First-principles data

Q: What does r2SCAN give for Ag$_2$GeSTe$_2$ in Cmc2$_1$ (uniaxial [100] strain of +1.6%)?
A: The strong optical absorption onset E$_{onset}$ at 10 μm⁻¹ is 1.024 eV, the reflectivity at 589 nm is 30.65 %, the optical constant n at 589 nm is 2.970, the extinction coefficient at 589 nm is 1.170, the optical constant n at 193 nm is 1.831 and the extinction coefficient at 193 nm is 1.959.

Task: estimate the r2SCAN result for Mg$_2$LaSbO$_6$ in R3.
Answer: formation enthalpy -2.76 eV per atom

Q: What does r2SCAN-L give for CrPd$_4$Au$_3$ in I4/mmm (moments aligned ferromagnetically)?
A: The DOS near E$_F$ (about ±0.4 eV) is 0.746 states/eV per atom, the spin polarisation in the vicinity of the Fermi level is 42.00 % and the maximum local spin moment is 3.408 μ_B.

Q: What does PET-OMAD-S (machine-learned potential) give for AlAu$_3$O$_6$ in C2/m (uniaxial [010] strain of +0.5%)?
A: The volume is 12.1 Å3/atom.

Task: estimate the r2SCAN+D3(BJ)-ATM result for Cu$_3$CS$_4$ in I$\bar{4}$2m (uniaxial [001] strain of +0.5%).
Answer: calculated band-gap energy 0.00 eV

Q: What does HSE06 give for Hf2Pd3Ag in P4mm?
A: The DOS near E$_F$ (about ±0.2 eV) is 0.258 states/eV per atom.

Q: What does LDA give for C$_8$H$_9$NOS in P$\bar{1}$ (at a pressure of 4.5 GPa) (remark: doubtful)?
A: The electron band mass is 2.76 m0.

Q: What does rMS-RPBEl give for CuAu-ordered CuInS2 in P-4m2 (+1.6% biaxial strain in the (001) plane, other dimensions held) (remark: doubtful: the gap is so narrow that the bands may be crossed or inverted)?
A: The calculated direct gap E$_g$,dir is 0.056 eV.
Measurements on unstrained CuInS2 (I-42d) find a band gap of 1.57 eV.

Task: estimate the PET-OMat-S (machine-learned potential) result for La$_2$OsFeSi$_4$ in Amm2.
Answer: shear modulus (VRH average) 70.62 GPa, Hill-averaged Young's modulus 174.1 GPa, isotropic Poisson ratio (VRH) 0.233, polycrystalline longitudinal sound velocity 5.359 km s⁻¹, isotropic aggregate V$_S$ 3.163 km s⁻¹ and Θ$_D$ (elastic) 393.0 K

Q: What does MACE-MPA-0 (machine-learned potential) give for BaPd$_4$O$_8$ in R$\bar{3}$m?
A: The formation enthalpy is -0.93 eV per atom.

Task: estimate the HSE06+D3 result for C$_{24}$H$_{20}$Si in P$\bar{4}$2$_1$c.
Answer: calculated band-gap energy 5.06 eV

Q: What does r2SCAN+D3(BJ) give for Ta$_2$MoS$_5$Se in Cm (+4.5% shear deformation between [100] and [010])?
A: The mean NN distance is 2.437 Å, the minimum first-shell coordination distance d$_{min}$ of Ta is 2.426 Å and the largest Ta–ligand distance in the first coordination shell is 2.605 Å.

Task: estimate the r2SCAN result for B2 indium(II) telluride (at a pressure of 3 GPa).
Answer: volume 27.1 Å3/atom
In the lab, InTe (Fm-3m) at ambient pressure shows a volume of 29.22 Å³/atom (diffraction).

Task: estimate the r2SCAN result for Sr2Cu2TiSe5 in C2/m.
Answer: unit cell dimension a 13.42 Å, lattice constant b 3.991 Å, unit-cell edge length c 9.539 Å, ρ 5.392 g/cm³, mean NN distance 2.549 Å and β angle of the conventional unit cell 116.1 °

Task: estimate the WC result for Ba$_2$SeH$_2$ in I4/mmm (uniaxial [100] strain of +1.6%).
Answer: calculated direct gap E$_g$,dir 1.913 eV

Task: estimate the LDA result for Ge$_5$SSe$_4$ in I4/m (remark: doubtful: it includes the strain energy of another functional's geometry).
Answer: formation enthalpy -0.32 eV per atom